compound; symmetry; system; measured; theory; remark; formation enthalpy [eV/atom]
Ag2SnAsSe2S2; P1; 1 + 1 superlattice; -; PET-OMAD-S (machine-learned potential); -; -0.2
LaAg2Pb2; I4/mmm; -; -; hybrid DFT (HSE06); doubtful: it includes the strain energy of another functional's geometry; -0.3
indium(I) chloride (InCl); Fm-3m; -; InCl (cubic, P213): formation enthalpy -186.2 kJ/mol (298 K); RPA@r2SCAN; doubtful: it includes the strain energy of another functional's geometry; -0.9
NbAsP; Cm; -; -; DFT (r2SCAN); -; -0.7
ordered CaAlGaSn0.5Ge0.5; Cmmm; 1 + 1 superlattice; -; DFT (r2SCAN); -; -0.2
HfBi2; P4/nmm; -; -; PET-MAD-S 1.6 (machine-learned potential); -; -0.1
SrAuSi; P-6m2; -; -; WC; -; -0.7
NbVMoAl; Ama2; -; -; DFT-PBEsol; -; -0.2
vanadium monoboride (VB); Pnma; -; VB (Cmcm): formation enthalpy -138.49 kJ/mol (298 K); LAK; doubtful: it includes the strain energy of another functional's geometry; -0.9
ScSb; P63/mmc; -; ScSb (Fm-3m): formation enthalpy -224 kJ/mol (298 K, direct synthesis calorimetry); LAK; doubtful: it includes the strain energy of another functional's geometry; -0.9
HfPtCo4; F-43m; -; -; SCAN+rVV10; doubtful: it includes the strain energy of another functional's geometry; -0.4
monoclinic barium bismuthate; C2/m; -; -; SevenNet-0 (machine-learned potential); -; -1.9
TaNi2Al; Fm-3m; -; -; RPA@PBEsol; doubtful: it includes the strain energy of another functional's geometry; -0.4
HfRuGe; P-6m2; -; -; MACE-MPA-0 (machine-learned potential); -; -0.6
ordered CeSeBr0.5Cl0.5; P-4m2; 1 + 1 superlattice; -; DFT-PBEsol; -; -1.9
Ti2Cd; I4/mmm; -; -; DFT-PBEsol; -; -0.1